Formula & Symmetry & observed & Theory & Result \\
\hline
Hf3Ta2InGaSi & P21/m & - & r2SCAN & mass density 12.26 g/cm^3; energy above the convex hull of competing phases 37 meV atom⁻¹; atomisation energy per atom 6.09 eV atom⁻¹; density of states at the Fermi level 0.38 per eV per atom \\
NiMnO3 & Pnnm & - & r2SCAN+U & E_f -1.50 eV atom⁻¹ \\
CoB2O4 & Cc & - & r2SCAN+U & G 104 GPa; modulus of elasticity 261 GPa \\
TaNb3N4 & P-6m2 & - & a learned potential, at 300 K with vibrations, on a structure that the potential relaxed and DFT didn't & MLIP atomic volume at 300 K with phonon contributions 10.77 A^3/atom \\
Bi4TeS5 & R3m & - & r2SCAN+rVV10 & net magnetic moment μ 0.00 μB/atom \\
CsMn4NCl6 & F-43m & - & r2SCAN+U+rVV10 & bulk modulus K 31 GPa \\
Be2SeS & I-42d & - & diffusion Monte Carlo on cohesion (with LDA's fixed nodes) & E_coh (DMC) 4.18 eV atom⁻¹ \\
KClF6 & R-3 & - & r2SCAN & bulk modulus K 20 GPa \\
Co4NiIr5 & P2/m & - & r2SCAN & net magnetic moment μ 1.01 μB/atom \\
CuW2O6 & P-1 & - & r2SCAN & net magnetic moment μ 0.00 μB/atom \\
MgRu2O5 & Imm2 & - & r2SCAN & net magnetic moment μ 0.00 μB/atom \\
Pb3Se4 & P21 & - & r2SCAN+rVV10 & mass density 7.74 g/cm^3; energy above the convex hull of competing phases 17 meV atom⁻¹; atomisation energy per atom 3.43 eV atom⁻¹ \\
CoZn & Pnma & - & PBEsol & net magnetic moment μ 0.62 μB/atom \\
MnRh3Sb4 & Pmc21 & - & r2SCAN+rVV10 & net magnetic moment μ 0.00 μB/atom \\
MoCrNi6 & P4/mmm & - & r2SCAN & net magnetic moment μ 0.00 μB/atom \\
low quartz (SiO2) & - & formation enthalpy -910.6 kJ/mol (298.15 K, CODATA key value) & r2SCAN & E_f -3.02 eV atom⁻¹ \\